First-principles data

SevenNet-l3i5 (machine-learned potential) predicts that Ca2TiGeN4 (I-4) has a maximum zone-centre vibrational frequency of the computational cell of 739.9 1/cm.
r2SCAN predicts that TaW2Ge2Si4 (010) (Cm) (4.6 Å slab) has a DOS near E_F (about ±0.2 eV) of 0.514 states/eV per atom.
LDA gives NbWS3Te (P3m1) (remark: doubtful) a DOS near E_F (about ±0.4 eV) of 0.486 states/eV per atom.
rev-vdW-DF2 predicts that CrPS4 (C2/m) (remark: doubtful) has a hole eff. mass (directional harmonic avg.) of 1.150 m₀.
PW91 gives Ga5P4As (100) (Imm2) (5.9 Å slab) (remark: doubtful: it includes the strain energy of another functional's geometry) an E_surf of 0.76 J/m^2.
PBEsol gives orthorhombic ZnSiN2 (100) (10.5 Å slab) a mean nearest-neighbour distance of 1.764 Å, a film thickness measured between the outermost atomic centers of 8.985 Å and a minimum nearest-neighbour distance of 1.644 Å.
PBEsol gives TiVSi4 (titanium vanadium silicide) (C2) a unit-cell edge length a of 3.451 Å, a lattice parameter b of 13.02 Å and a unit cell dimension c of 3.551 Å.
PBE gives an atomically thin sheet of HfS3 (hafnium sulfide) an EA of 4.82 eV.
PBE+D3(BJ) predicts that PdS2 (palladium sulfide) (Pbca) has a unit-cell edge length a of 5.522 Å, a lattice parameter b of 5.586 Å and a unit cell dimension c of 7.084 Å. Measurements on it find a = 5.46, b = 5.541, c = 7.531 Å (powder, on the paper's own axes).
PBEsol predicts that Sc3Ga2N5 (scandium gallium nitride) (C2/m) has a lowest Γ-point phonon frequency excluding acoustic modes (imaginary reported as negative) of 83.27 1/cm, a mean clamped-ion dielectric constant of 9.865 and a direction-averaged n(0) of 3.141.
r2SCAN+D3(BJ) predicts that the point defect Se_Sn^{0} (next to 3 S and 3 Se) in Sn2S3Se (P3m1) (24-atom supercell, elemental reference states) (remark: doubtful: it includes the strain energy of another functional's geometry) has a defect formation enthalpy ΔH_f of 2.24 eV.
PBEsol gives a sheet of PtS2 (P-3m1) (2 layers) a calculated direct gap E_g,dir of 1.118 eV.